HSE06 run on Cs₄Li₃AgTi₂Te₈ in C2, monoclinic finished: theoretical electronic band gap = 2.1 eV
rigid-ion Morse (force field) run on Ba3CaGe2O8 in P-3m1 (remark: without LO-TO splitting) finished: highest phonon wavenumber at q = 0 (without LO–TO splitting) = 911 cm⁻¹
PBEsol run on BaGe3S4 in Cmmm finished: formation energy per atom = -0.6 eV per atom
HSE06 run on USi₃ (uranium trisilicide) in Pm-3m, cubic finished: theoretical electronic band gap = 0.0 eV [lab value: band gap 0 eV (a metal, no gap)]
MACE-MPA-0+D3(BJ) (machine-learned potential) run on SnH₃BCl₅NSi in P2₁/m, monoclinic finished: Voigt–Reuss–Hill shear modulus = 4.69 GPa, E_VRH = 12.07 GPa, Poisson's ratio (Hill) = 0.286
HSE06 run on PbSiP₂ in I-42d, tetragonal, on the lattice of CdSiP2 finished: theoretical electronic band gap = 0.0 eV
PET-OMat-S (machine-learned potential) run on AgCu3Al6 in P3m1 finished: lowest ω_opt(Γ) (< 0 if imaginary) = 60.86 cm⁻¹
PET-OMat-S (machine-learned potential) run on PbSn₄Se₅ in I4/m, tetragonal finished: lowest ω_opt(Γ) (< 0 if imaginary) = -39.11 cm⁻¹
r2SCAN+D3(BJ) run on delafossite AgScO₂ finished: theoretical lowest direct bandgap = 3.237 eV
HISS run on Mo2C in Pbcn, +1% biaxial strain in the (100) plane finished: mean atomic volume = 12 Å³ per atom
LDA run on Ti₄SnSiC₂ in P-6m2, hexagonal, +1% uniaxial strain along [11-20], other dimensions held finished: N(E) within ~0.2 eV of EF = 0.418 states/eV per atom
LDA run on inverse Heusler Fe₂CoGe finished: N(E) within ~0.2 eV of EF = 0.605 states/eV per atom, average Fermi velocity = 3.152 10⁵ m/s, DOS spin polarization near EF = 7.14 %, maximum site-projected spin moment = 2.500 Bohr magnetons
r2SCAN+rVV10 run on Mg₄SnS₃Te₂ in R3m, rhombohedral finished: hole effective mass mh* harmonically averaged over directions = 0.459 m_0
PBEsol run on rutile-type ZrO2 in P42/mnm finished: lowest ω_opt(Γ) (< 0 if imaginary) = 114.6 cm⁻¹, mean electronic dielectric constant ε∞ = 5.149, mean long-wavelength refractive index = 2.269, Δn (ne − no) = 0.140 [lab value: ZrO2 (baddeleyite, P21/c): size of the birefringence 0.07 (greatest minus least index); ZrO2 (cubic, Fm-3m): refractive index 2.18 (single crystal, at 589 nm, synthetic gem cubic zirconia); ZrO2 (tetragonal, P42/nmc): electronic permittivity 4.9 (orientation average)]
HISS run on Hf₄IrZn₃ in Pmmm, orthorhombic finished: N(E) within ~0.2 eV of EF = 0.408 states/eV per atom, Voigt–Reuss–Hill shear modulus = 60.41 GPa, E_VRH = 158.9 GPa, Poisson's ratio (Hill) = 0.315, longitudinal sound velocity vl (polycrystalline) = 4.159 km/s, polycrystalline shear wave velocity = 2.161 km/s
DD-PBE0 run on Ta₂Co₂AlBi in I-42d, tetragonal finished: theoretical lowest direct bandgap = 1.122 eV